Simulation summary

Ga₃Ti₂Hf₃ [No. 193]
functional: DFT-PBEsol
net magnetization: 0.08 μB/atom

Co₃Rh₂Ir [No. 8]
functional: DFT-PBEsol
near-Fermi-level density of states (DOS, window half-width ≈ 0.2 eV): 1.347 states/eV per atom
spin polarization P close to the Fermi level: 8.82 %
maximum site-projected spin moment: 1.620 Bohr magnetons

ZrSi₃C₂Ge₂ [No. 156]
functional: DFT (LDA)
volume per atom: 14.9 A^3/atom

NbTaAl₂O₈ [No. 8]
functional: SevenNet-l3i5 (machine-learned potential)
isotropic shear modulus μ (Hill approximation): 71.75 GPa
E_VRH: 189.5 GPa
Hill-averaged Poisson ratio: 0.321
polycrystalline longitudinal sound velocity: 7.244 km s⁻¹
polycrystalline transverse sound velocity: 3.720 km s⁻¹
Debye temperature ΘD from the average sound velocity: 539.4 K

PbB₂SiO₆ [No. 148]
functional: DFT-PBE
enthalpy of formation: -2.16 eV atom⁻¹

Ti [Fm-3m]
functional: PET-MAD-S 1.6 (machine-learned potential)
volume per atom: 17.7 A^3/atom
lab value: Ti (P63/mmc): volume 17.66 Å³/atom (diffraction)

Sc₂TeSe [No. 156]
functional: rev-vdW-DF2
near-Fermi-level density of states (DOS, window half-width ≈ 0.4 eV): 0.570 states/eV per atom

TaTi [No. 221]
functional: WC
near-Fermi-level density of states (DOS, window half-width ≈ 0.2 eV): 1.958 states/eV per atom
average electron speed at the Fermi level: 3.818 10⁵ m/s

Co [Fm-3m]
functional: rSCAN
near-Fermi-level density of states (DOS, window half-width ≈ 0.2 eV): 0.697 states/eV per atom
average electron speed at the Fermi level: 5.223 10⁵ m/s
spin polarization P close to the Fermi level: -63.24 %
maximum site-projected spin moment: 1.935 Bohr magnetons
lab value: Co (cubic close-packed (fcc), nanocrystalline, Fm-3m): ordered moment 1.8 μB (film, 21.6 nm, for Co, 300 K, SQUID magnetometry)

In₈CdPt [No. 21]
functional: SevenNet-l3i5 (machine-learned potential)
lowest optical phonon frequency at Γ (imaginary shown as negative): 23.35 1/cm

SnSi₃O₈ [No. 5]
functional: SevenNet-l3i5+D3(BJ) (machine-learned potential)
remark: without LO-TO splitting
highest phonon wavenumber at q = 0 (without LO–TO splitting): 1116 1/cm

MoW₅N₆ [No. 187], at 20 GPa
functional: RPBE
calculated band gap: 0.00 eV

InCu₂ScO₄ [No. 164]
functional: DFT-PBEsol
calculated lowest direct bandgap: 1.062 eV

NiFeMn [No. 156]
functional: DFT-PBEsol
near-Fermi-level density of states (DOS, window half-width ≈ 0.2 eV): 1.284 states/eV per atom
average electron speed at the Fermi level: 2.791 10⁵ m/s

B2 RuSi
functional: DFT-r2SCAN
Hill-averaged Poisson ratio: 0.317
polycrystalline longitudinal sound velocity: 7.143 km s⁻¹
polycrystalline transverse sound velocity: 3.701 km s⁻¹
Debye temperature ΘD from the average sound velocity: 532.4 K

BP [No. 42]
functional: r2SCAN+rVV10
energy relative to wurtzite: 415.7 meV/atom

Ga₂Co₃Fe₃C [No. 99], at 4.5 GPa
functional: DFT-PBE
volume per atom: 10.9 A^3/atom

InAg₃Au [No. 160]
functional: PET-OMAD-S (machine-learned potential)
elastic stiffness c44: 39.00 GPa
Hill-averaged Poisson ratio: 0.371
polycrystalline longitudinal sound velocity: 3.535 km s⁻¹
polycrystalline transverse sound velocity: 1.599 km s⁻¹
Debye temperature ΘD from the average sound velocity: 205.4 K

Cd₂NF [No. 166], +0.5% uniaxial strain along [0001]
functional: WC
volume per atom: 14.3 A^3/atom

GaCaLiAs₂ [No. 156]
functional: DFT-PBEsol
remark: doubtful
isotropic shear modulus μ (Hill approximation): 31.77 GPa
E_VRH: 78.99 GPa
elastic stiffness c11: 93.50 GPa
elastic stiffness c12: 36.08 GPa
elastic stiffness c13: 26.94 GPa
elastic stiffness c33: 95.04 GPa

MoSTe, isolated sheet, +1% biaxial strain in its plane
functional: PET-OMat-S (machine-learned potential)
remark: without LO-TO splitting
highest phonon wavenumber at q = 0 (without LO–TO splitting): 410 1/cm

NbZrSr₂O₆ [No. 87], +2.4% biaxial strain in the (100) plane, other dimensions held
functional: DFT-PBE
calculated band gap: 0.00 eV

AlGa₃P₃As [No. 8], +1.5% uniaxial strain along [010]
functional: DFT-PBEsol
me*: 0.32 m₀

NbP [No. 225]
functional: SevenNet-l3i5 (machine-learned potential)
isotropic shear modulus μ (Hill approximation): 38.05 GPa
E_VRH: 105.3 GPa
elastic stiffness c11: 351.3 GPa
elastic stiffness c12: 50.67 GPa
elastic stiffness c44: 7.21 GPa
Hill-averaged Poisson ratio: 0.384

Al₂In₅N₇ [No. 5], +0.8% biaxial strain in the (001) plane
functional: PET-OMat-S (machine-learned potential)
energy difference ΔE with respect to the unstrained lattice: 1.280 meV/atom
mean biaxial stress (tension positive): 1.737 GPa

AlCdZn [No. 99], -3% uniaxial strain along [110]
functional: PBE+D3(BJ)
volume per atom: 18.0 A^3/atom

Ni2ZnGa [Pmm2]
functional: DFT-PBE
enthalpy of formation: -0.32 eV atom⁻¹

Tl₂Cs₂BrCl₅ [No. 107]
functional: DFT-PBEsol
calculated lowest direct bandgap: 1.322 eV

Al₃PAs₂ [No. 119]
functional: DFT-r2SCAN
orientationally averaged effective hole mass (harmonic average): 0.298 m₀

NbScPb₂O₆ [No. 25]
functional: DFT (LDA)
volume per atom: 13.2 A^3/atom

Zn₂SSe [No. 156], +3% biaxial strain in the (11-20) plane
functional: DFT-PBEsol
volume per atom: 21.5 A^3/atom

h-BN, at 6 GPa
functional: DFT (LDA)
volume per atom: 7.7 A^3/atom
lab value: BN (P63/mmc) at ambient pressure: volume 9.04 Å³/atom (diffraction)